With HSE06, we obtain for a (0001) slab of Al2O3 (≈9 Å thick, Al → Sc substitution at the outermost Al sites) a calculated direct band gap of 2.820 eV.
With PBE, we obtain for a (11-20) slab of BaAg2S2 (P-3m1) (4.4 Å thin film) a calculated direct band gap of 1.249 eV.
Experiment gives In0.5Ga0.5N (alloy, wurtzite, P63mc) a band gap of 1.75 eV (film, 295 K, optical absorption). Calculations on a (110) slab of ordered In0.5Ga0.5N (I-42d) (6.8 Å thin film) with HSE06@PBE yield a calculated direct band gap of 1.792 eV.
Experiment gives BN (hexagonal (h-BN), P63/mmc) a smallest direct gap of 6.4 eV (film, 300 K, photocurrent spectroscopy). With HSE06, we obtain for BN (P-6m2) a calculated direct band gap of 5.850 eV.
With HSE06@PBE, we obtain for the (11-20) surface of CdZnS2 (R3m) (7.9 Å film) a calculated direct band gap of 2.988 eV.
Calculations on a (11-20) slab of AlBN2 (P3m1) (7.1 Å thin film) with HSE06@PBE yield a calculated direct band gap of 3.682 eV.
Calculations on Cd2ZnTe3 (P3m1) with HSE06@PBE yield a calculated direct band gap of 1.331 eV.
Calculations on LaAgO2 (R-3m) with PBE+D3(BJ) yield a calculated direct band gap of 3.068 eV.